Task: estimate the DFT-HSE06 result for CaRu$_{2}$Al$_{3}$ in P4/mmm, no. 123 (remark: without LO-TO splitting).
Answer: maximum zone-center phonon frequency (no LO-TO splitting) 410 cm^-1

Task: estimate the DFT (LDA) result for Pt3Al in Pm-3m (-3.6% biaxial strain in the (001) plane) (remark: without LO-TO splitting).
Answer: maximum zone-center phonon frequency (no LO-TO splitting) 258 cm^-1

Q: What does PET-OMat-S (machine-learned potential) give for Sc$_{2}$NiAg in Fm$\bar{3}$m, no. 225 (remark: without LO-TO splitting)?
A: The maximum zone-center phonon frequency (no LO-TO splitting) is 226 cm^-1.

Q: What does MACE-MPA-0 (machine-learned potential) give for RbCaIrH6 in F-43m (remark: without LO-TO splitting)?
A: The maximum zone-center phonon frequency (no LO-TO splitting) is 2024 cm^-1.

Task: estimate the rVV10 result for Hf$_{2}$TiS$_{6}$ in P$\bar{3}$m1, no. 164 (remark: without LO-TO splitting).
Answer: maximum zone-center phonon frequency (no LO-TO splitting) 329 cm^-1

Task: estimate the DFT-HSE06 result for CaIrSn in P4/nmm (remark: without LO-TO splitting).
Answer: maximum zone-center phonon frequency (no LO-TO splitting) 208 cm^-1

Task: estimate the DFT-r2SCAN result for CdZn3Se4 in Amm2 (remark: without LO-TO splitting).
Answer: maximum zone-center phonon frequency (no LO-TO splitting) 224 cm^-1

Experiment gives unstrained SrCuO2 (Cmcm) a highest zone-centre phonon of 580 cm⁻¹ (single crystal, polarized far-infrared reflectivity fit).
Q: What does DFT-r2SCAN give for orthorhombic SrCuO$_{2}$ (-3% biaxial strain in the (010) plane) (remark: without LO-TO splitting)?
A: The maximum zone-center phonon frequency (no LO-TO splitting) is 647 cm^-1.